With DD-RSH-CAM, we obtain for Sb substituting for Bi in rhombohedral Bi1 Cs1 Se2 (R-3m, no. 166) (substituted fraction x = 1/7) a calculated maximum gap around the Fermi energy of 1.458 eV and a calculated E_gap (HOMO-LUMO) of 1.458 eV.
With DFT-LDA, we obtain for triclinic Cl2 N3 S2 V1 (P-1, no. 2) a calculated maximum gap around the Fermi energy of 0.626 eV and a calculated E_gap (HOMO-LUMO) of 0.626 eV.
Calculations on a neutral O interstitial in CsLiZrF6 (P312) (27-atom cell) with PBE0 yield a calculated maximum gap around the Fermi energy of 6.896 eV and a calculated E_gap (HOMO-LUMO) of 6.896 eV.
With HSE06 hybrid DFT, we obtain for Zn substituting for Al (site 1 of 5) in rhombohedral ordered AlP0.2Sb0.8 (R3m, no. 160) (substituted fraction x = 1/20) a calculated maximum gap around the Fermi energy of 1.282 eV and a calculated E_gap (HOMO-LUMO) of 0.000 eV.
With DFT (PBEsol), we obtain for monoclinic sodium hexafluorovanadate(III) a calculated maximum gap around the Fermi energy of 4.532 eV and a calculated E_gap (HOMO-LUMO) of 0.150 eV.
Calculations on Te substituting for Bi in RbMgBi (P4/nmm) (1 in 8) with DFT (PBEsol) yield a calculated maximum gap around the Fermi energy of 0.435 eV and a calculated E_gap (HOMO-LUMO) of 0.000 eV.
Calculations on a neutral vacant O site (next to 1 Ga, 1 Sb and 1 Ta) in orthorhombic Ga2 O8 Sb1 Ta1 (Cmmm, no. 65) (24-atom simulation cell) with GW (G0W0@r2SCAN) yield a calculated maximum gap around the Fermi energy of 3.224 eV and a calculated E_gap (HOMO-LUMO) of 3.224 eV.
Calculations on As substituting for N in hexagonal Cl3 La4 N1 S3 (P63mc, no. 186) (substituted fraction x = 1/4) with r2SCAN meta-GGA yield a calculated maximum gap around the Fermi energy of 2.488 eV and a calculated E_gap (HOMO-LUMO) of 2.488 eV.
Calculations on rhombohedral Ca2 Fe1 La1 O6 (R-3, no. 148) with HSE06 hybrid DFT (remark: not the ground state) yield a calculated maximum gap around the Fermi energy of 2.348 eV, a calculated E_gap (HOMO-LUMO) of 2.348 eV and a maximum atom-resolved spin moment of 2.868 μ_B.
Calculations on a neutral Sn-on-As antisite (next to 3 Sn) in K2PbSnAs2 (P3m1) (24-atom cell) with HSE06 hybrid DFT yield a calculated maximum gap around the Fermi energy of 0.606 eV and a calculated E_gap (HOMO-LUMO) of 0.000 eV.
Measurements on undoped LiNbO3 (R3c) find a band gap of 4.0 eV (approximate). Calculations on Pb substituting for Nb in rhombohedral lithium metaniobate (R3c, no. 161) (substituted fraction x = 1/8) with HSE06 hybrid DFT yield a calculated maximum gap around the Fermi energy of 3.328 eV, a calculated E_gap (HOMO-LUMO) of 0.000 eV, a total spin moment per cell of 1 μ_B and a maximum atom-resolved spin moment of 0.205 μ_B.
Experimentally, undoped BaZrO3 (perovskite, Pm-3m) has a band gap of 5.0 eV (powder, optical spectroscopy). Calculations on Cr substituting for Zr in tetragonal BaZrO3 (barium zirconium oxide) (I4/mcm, no. 140) (substituted fraction x = 1/8) with r2SCAN meta-GGA (remark: doubtful) yield a calculated maximum gap around the Fermi energy of 2.258 eV and a calculated E_gap (HOMO-LUMO) of 0.000 eV.